PBE+D3(BJ) predicts that HfTaSe4 (C2/m) (-1% biaxial strain in the (001) plane) has a cell volume per atom of 22.1 Å³ per atom.
PBEsol predicts that TaWCN (R3m) (-1.5% uniaxial strain along [0001]) has a DOS within ~0.2 eV of EF of 0.328 states/eV per atom, an average vF of 6.605 10⁵ m/s, a strain energy per atom of 2.463 meV/atom and a uniaxial stress (tension positive) of -4.823 GPa.
As measured, InAs (F-43m) has a volume of 27.79 Å³/atom (diffraction). PBEsol+D3(BJ) predicts that wurtzite InAs (P63mc) has a cell volume per atom of 27.8 Å³ per atom.
As measured, Si0.70Ge0.30 (alloy, amorphous) has an optical gap of 1.5 eV (film, hydrogenated amorphous alloy). LDA gives Ge3Si7 (R3m) ((0001) in-plane biaxial strain of +2%) a theoretical E_gap of 0.31 eV.
PBE+D3(BJ) gives In2Ga2SSe3 (P3m1) (-3% biaxial strain in the (0001) plane) a theoretical E_gap of 1.12 eV.
MS2 gives PtWTe4 (P2/m) a DOS within ~0.2 eV of EF of 0.593 states/eV per atom.
LDA gives Sc2InAlO6 (R3) ((0001) in-plane biaxial strain of -1%) a theoretical minimum direct energy gap of 3.468 eV.
In the lab, Ca2MgH4P2O10 (P-1) shows a volume of 9.77 Å³/atom (diffraction). PBEsol gives Ca2MgH4P2O10 (P-1) a cell volume per atom of 9.7 Å³ per atom.